According to r²SCAN, tetragonal GaHf2Nb2 (I4/mmm) has a density of states within about 0.2 eV of the Fermi level of 0.851 states/eV per atom, a Drude plasma energy (mean over directions) of 5.111 eV, a Drude plasma energy (in the basal plane) of 5.775 eV, a Drude plasma energy (along c) of 3.416 eV, a resistivity times mean free path, ρλ (mean over directions) of 9.034 10⁻¹⁶ Ω m² and a resistivity times mean free path, ρλ (in the basal plane) of 7.153 10⁻¹⁶ Ω m².

At the G0W0+BSE level, trigonal CsScSe2 (P-3m1) shows a refractive index at 589 nm with excitons of 2.519.

At the WC level, L12 Co3Ta shows a density of states within about 0.2 eV of the Fermi level of 0.952 states/eV per atom and a mean Fermi velocity of 2.616 10⁵ m/s.

According to r²SCAN, AgInCl4 (I-4) (remark: without LO-TO splitting) has a highest zone-center phonon frequency of 313 cm-1.

At the HSE06 level, orthorhombic FrLiS (Cmcm) shows a theoretical band gap of 2.78 eV.

According to HSE06, ZrSn2 (Cmcm) has an elastic Debye temperature of 310.1 K.

According to HSE06, cubic PtSb2 (Fm-3m) has a formation energy of -0.34 eV/atom. Measurements on PtSb2 (Pa-3) find a formation enthalpy of -161 kJ/mol (at 298 K, by direct synthesis calorimetry).

At the DD-r²SCANH level, scheelite-type BaO4W (ε_biax = +2% in the (001) plane) shows a theoretical smallest direct gap of 7.948 eV.

At the PBEsol level, orthorhombic GeO8SiSn2 (Cmmm) shows a mean electron effective mass of 0.23 m_e.

At the r²SCAN level, orthorhombic Al3AsPSb (C222) (uniaxial strain ε = -3% along [010]) shows a longest distance from Sb to its first shell of neighbours of 2.613 Å and a mean transverse strain of 1.009 %.

At the PBEsol level, trigonal Cd3Mg5S6Se2 (P3m1) shows a bulk modulus of 56 GPa.

According to r²SCAN+D3(BJ)-ATM, Rb2TlTaSe4 (I-42m) has a mean electron effective mass of 1.05 m_e.

According to EAM (force field), monoclinic AuPt5 (P2/m) has a volume of 15.4 Å³/atom.

At the r²SCAN level, hexagonal CdCo3Ge2 (P6/mmm) (remark: doubtful) shows a spin polarisation near the Fermi level of -35.96 %.

At the r²SCAN level, rhombohedral AgI3 (R-3m) shows a lowest optical phonon at the zone centre (negative if imaginary) of 32.82 cm⁻¹.

At the r²SCAN level, monoclinic Co2GeRhY2 (C2/m) shows a density of states within about 0.2 eV of the Fermi level of 0.816 states/eV per atom.

At the r²SCAN+D3(BJ) level, SbS2 (C2/m) (+1% biaxial strain in the (001) plane, other dimensions held) (remark: doubtful: the cell may not be fully relaxed) shows a shortest distance from S to its first shell of neighbours of 2.062 Å.

According to HSE06+D3(BJ), trigonal S3SeTaW (P3m1) has a theoretical band gap of 0.00 eV.

At the v2-sregTM level, trigonal CoO6PbRu (P312) (at 2 GPa) shows a theoretical band gap of 0.00 eV.

At the PBEsol level, Ag2ZnHfTe4 (I-4) shows a lowest optical phonon at the zone centre (negative if imaginary) of 27.77 cm⁻¹.

According to PBEsol, tetragonal Mo5Nb3 (P-4m2) (remark: without LO-TO splitting) has a highest zone-center phonon frequency of 264 cm-1.

According to PBEsol, orthorhombic Ga2PbTe4 (Cccm) has a bulk modulus of 31 GPa.

At the vdW-DF level, trigonal MoN3NbZr (P-3m1) shows a theoretical band gap of 0.00 eV.

At the MACE-MPA-0 (machine-learned potential) level, Sc2GaAl (Fm-3m) shows a volume of 19.4 Å³/atom.

According to r²SCAN+D3(BJ)-ATM, CAsO3 (R-3m) has a formation energy of -0.94 eV/atom.

At the RS-DDH level, trigonal AlPSeSi (P3m1) (lattice parameters set to AlAsSiSe values) shows a theoretical band gap of 1.45 eV.

At the SOGGA level, cubic AtTl (Fm-3m) shows a birefringence (extraordinary less ordinary index) of 0.000.

At the r²SCAN level, orthorhombic AsCoS (Pmn21) (sheared by +2.4% between the [010] and [001] axes) shows an energy relative to the unstrained cell of 3.476 meV/atom and a shear stress of 3.156 GPa.

According to GAM, Be2GeSiP4 (I-4) has a volume of 17.1 Å³/atom.

According to HSE06, monoclinic S2SeTeZn4 (Cm) (uniaxial strain ε = +1.2% along [100]) has a lowest optical phonon at the zone centre (negative if imaginary) of 54.04 cm⁻¹.

According to HSE12, tetragonal HfTa3W2 (P4/mmm) has a volume of 17.9 Å³/atom.

At the PET-MAD-S 1.6 (machine-learned potential) level, orthorhombic Al4NP3 (Amm2) shows a formation energy of -0.72 eV/atom.